compound  symmetry  system  functional  remark  result  experimental value
MgGeN2  P3m1  -  PBE+D3  doubtful: the gap is so narrow that the bands may be crossed or inverted  theoretical band-gap energy 0.10 eV  MgGeN2 (Pna21): band gap = 4.28 eV (film, optical transmittance)
CdTe  -  (001) biaxial strain, ε = +3%  GGA-PBEsol  -  elastic strain energy 6.871 meV/atom; average in-plane stress (σxx + σyy)/2 (tensile > 0) 1.108 GPa  -
CsCl-type AgMg  -  -  GGA-PBE  without LO-TO splitting  highest optical phonon frequency at Γ 195 cm⁻¹  -
cristobalite-type BPO4  I-4  (100) biaxial strain, ε = +3%  GGA-PBEsol  -  theoretical Eg^dir 7.110 eV  -
Al3GaN4  I-42m  -  GGA-PBEsol  doubtful  CBM effective mass 0.38 m₀  -
Al6WCu  P4/mmm  -  EAM (force field)  -  lowest ω_opt(Γ) (< 0 if imaginary) 87.00 cm⁻¹  -
delta′-NbN  P63/mmc  -2.4% biaxial strain in the (0001) plane  PET-MAD-S 1.6 (machine-learned potential)  -  elastic strain energy 25.99 meV/atom; average in-plane stress (σxx + σyy)/2 (tensile > 0) -17.55 GPa  -
TiAl  P6_3/mmc  -  MACE-MPA-0 (machine-learned potential)  -  mean atomic volume 16.4 A^3/atom  -
ZnSr2N2  I4/mmm  -  GGA-PBEsol  -  theoretical Eg^dir 0.813 eV  -
Rh2CuAl  Pmm2  -  GGA-PBE  -  mean atomic volume 13.6 A^3/atom  -
BP  P-6m2  -  PET-OMat-S (machine-learned potential)  -  ΔHf 0.90 eV per atom  BP (F-43m): formation enthalpy = -115 kJ/mol (give or take 0.024, from β-rhombohedral boron and white phosphorus, at 298 K, by fluorine combustion calorimetry)
CuIr  P4/mmm  -  r2SCAN meta-GGA  -  density of states N(E) averaged over approximately EF ± 0.2 eV 1.441 states/eV per atom; average band velocity magnitude at EF 3.565 10⁵ m/s  -
rock salt SrTe  -  (110) biaxial strain, ε = -1.2%  GLLB-SC  doubtful  CBM effective mass 0.36 m₀  -
MgO  Fm-3m  +1.2% biaxial strain in the (001) plane  r2SCAN+D3(BJ)  -  mean atomic volume 9.3 A^3/atom  unstrained MgO (Fm-3m): volume = 9.28 Å³/atom (77 K, diffraction)
TlMg2Y3  P-3m1  -  LAK  doubtful: it includes the strain energy of another functional's geometry  excess enthalpy over a mechanical mixture of Pm-3m YTl and Pm-3m YMg -35.91 meV/atom  -
rorisite (CaFCl)  P4/nmm  -  DFT-LDA  -  theoretical band-gap energy 5.37 eV  -
fcc Li  -  under biaxial strain of +3.6% in the (110) plane, other dimensions fixed  r2SCAN meta-GGA  -  density of states N(E) averaged over approximately EF ± 0.2 eV 0.462 states/eV per atom; average band velocity magnitude at EF 8.881 10⁵ m/s; directionally averaged bare plasma frequency 6.727 eV; ρ × λ (directional average) 10.17 10⁻¹⁶ Ω m²; elastic strain energy 4.701 meV/atom; average in-plane stress (σxx + σyy)/2 (tensile > 0) 0.935 GPa  unstrained Li (Im-3m): plasma energy = 6.4 eV (Drude fit to optical data)
C15 Cu2Mg  -  -  GGA-PBEsol  -  lattice constant a 6.942 angstrom; density ρ 6.011 g/cm3; mean nearest-neighbor separation 2.596 angstrom  a = 7.05 Å (cubic Laves, Cu2Mg type), density = 5.76 g/cm³ (single crystal, 298 K)
ScIn2N3  P-3m1  -  HSE06 hybrid DFT  -  theoretical Eg^dir 2.304 eV  -
Rh2CaP2  I4/mmm  in the KRh2P2 lattice  DFT-LDA  -  theoretical band-gap energy 0.00 eV  -
OsP2  Immm  -  PET-OMAD-S (machine-learned potential)  doubtful  ΔHf -0.23 eV per atom  OsP2 (Pnnm): formation enthalpy = -33 kcal/mol (298 K)
CuInS2  R-3m  -  PET-OMAD-S (machine-learned potential)  -  lowest ω_opt(Γ) (< 0 if imaginary) 72.35 cm⁻¹  -
Co2RuTa  P4/mmm  -  GGA-PBEsol  -  ΔHf -0.23 eV per atom  -
rock salt ScSb  Fm-3m  external pressure of 6 GPa  MACE-MPA-0 (machine-learned potential)  -  mean atomic volume 23.6 A^3/atom  ScSb (Fm-3m) at ambient pressure: volume = 25.05 Å³/atom (diffraction)